AlCdAgTe3 (space group Cm, No. 8), +0.8% (001) biaxial strain / HSE06 (remark: doubtful) / hole eff. mass (directional harmonic avg.): 0.295 m_e
Hf5Cd4Al (space group P4/mmm), +1% biaxial strain in the (001) plane / r2SCAN / V/N: 20.4 A^3/atom
Ti2Ta2CoAl7 (space group Imm2), -1.5% biaxial strain in the (001) plane / SOGGA / computed bandgap energy: 0.00 eV
rutile SnO2, -1.5% (100) biaxial strain / r2SCAN+rVV10 / V/N: 11.9 A^3/atom [experimental value: unstrained SnO2 (P42/mnm): volume = 11.92 Å³/atom (diffraction)]
ferberite (WFeO4), +0.75% (001) biaxial strain / optB88-vdW / net magnetization: 0.67 μB per atom
Hf2SnS5Se (space group P3m1), -3% biaxial strain in the (0001) plane / PET-OMat-S+D3(BJ) (machine-learned potential) / V/N: 21.4 A^3/atom
BeMgSi2As4 (space group I-4, No. 82), -1% (001) biaxial strain / LAK (remark: doubtful) / electron band mass: 0.37 m_e
Cs6TeSO8F2 (space group F-43m), -1.5% biaxial strain in the (111) plane / HSE06 / electron band mass: 0.75 m_e
InAsO4 (space group C2221) / r2SCAN / Voigt–Reuss–Hill shear modulus: 10.78 GPa / E_Hill: 27.25 GPa / Voigt-Reuss-Hill Poisson ratio ν_VRH: 0.264 / aggregate compressional wave velocity VP: 2.646 km/s / transverse wave speed cT in a polycrystalline solid: 1.498 km/s
ordered Sn0.5Ge0.5Pb2 (space group Cm, No. 8), under 2 GPa pressure / LDA / density of states within about 0.2 eV of the Fermi energy: 0.207 states/eV per atom
Sc2Ir4SnGe (space group P4/nmm) / r2SCAN / E_f: -0.73 eV per atom
Mg2LuSbO6 (space group C2/m) / r2SCAN / calculated density: 6.228 g/cc / nearest-neighbor distance averaged over all atoms: 1.998 angstrom / a-axis length: 9.463 angstrom / unit cell dimension b: 5.665 angstrom / unit cell dimension c: 5.260 angstrom / conventional unit cell angle β: 123.4 degrees